DFT results

formula & symmetry & case & theory & volume [Å³ per atom] & measured \\
\hline
BaLaPd4Ge2Si2 & P4/mmm & - & r2SCAN & 20.1 & - \\
CsNi$_3$B$_3$ & Cmcm & - & r2SCAN & 19.7 & - \\
Cs$_2$Pd$_3$ & R-3m & - & r2SCAN & 33.7 & - \\
In4Se3S3 & I-4m2 & - & r2SCAN+rVV10 & 25.9 & - \\
YZrGe2 & Pbcm & - & r2SCAN+rVV10 & 20.5 & - \\
LaPt$_3$Au$_2$ & R3m & - & LDA & 18.0 & - \\
MgHf(BO$_3$)$_2$ & R-3 & - & r2SCAN & 9.8 & - \\
AlZr$_3$Ge$_2$Te$_3$ & Pmmn & - & r2SCAN & 21.9 & - \\
MgTiTeO6 & P312 & - & r2SCAN & 11.1 & - \\
ScMg$_{17}$Ge$_9$ & I-4m2 & - & r2SCAN & 21.6 & - \\
Cr3Ir2Au2 & P4/mmm & - & r2SCAN & 14.8 & - \\
CsVTeO$_5$ & P2$_1$/c & - & r2SCAN+rVV10 & 17.7 & - \\
Li$_4$Sr$_3$Si$_2$N$_6$ & C2/m & - & r2SCAN & 12.2 & - \\
Ga5IrSi3O15 & P21/m & - & HSE06 & 11.5 & - \\
Cs$_2$SiSb$_2$ & C2/c & - & r2SCAN+rVV10 & 41.1 & - \\
Ta$_3$W$_3$Re$_2$C$_5$N$_3$ & Pmm2 & - & r2SCAN & 10.4 & - \\
Ni7Te & I4/m & - & r2SCAN & 12.9 & - \\
HgOS & I-4 & - & r2SCAN+rVV10 & 19.3 & - \\
Ca$_2$BN$_2$H & Pnma & - & r2SCAN & 13.9 & volume 14.04 Å³/atom (diffraction) \\
α-Bi2O3 & P21/c & - & r2SCAN & 16.7 & volume 16.47 Å³/atom (diffraction) \\
Sr$_3$Zr$_2$O$_7$ & I4/mmm & - & r2SCAN & 15.0 & - \\
Ni2GeP & Pbca & - & r2SCAN & 12.9 & - \\
paraelectric SbSI & Pnma & - & r2SCAN+rVV10 & 30.1 & volume 29.73 Å³/atom (diffraction) \\
CsSeS & P2$_1$/c & - & r2SCAN+rVV10 & 34.3 & - \\
CaMg$_4$O$_5$ & I4/m & - & r2SCAN & 10.3 & - \\
Sb$_4$O$_4$F & Cm & spin polarisation off & r2SCAN+rVV10 & 19.1 & - \\
CoAlSi & Pnma & - & r2SCAN & 13.6 & - \\
ZrMoN & P4/nmm & - & r2SCAN+rVV10 & 13.4 & - \\
LiBeGa$_4$As$_5$ & I-4 & - & HSEsol & 19.9 & - \\
Ca4Ge2S3 & R-3m & - & r2SCAN+rVV10 & 23.1 & - \\
KZr$_3$O$_2$N$_2$ & P6$_3$/mmc & - & r2SCAN & 13.1 & - \\
alpha-ZrSi & Pnma & - & PBEsol & 17.3 & volume 17.41 Å³/atom (diffraction) \\